SmYbSe3 (Cmcm): calculated and measured properties

Volume. Calculations give 25.67 Å³/atom with r²SCAN+rVV10. Experiment gives 25.57 Å³/atom (diffraction).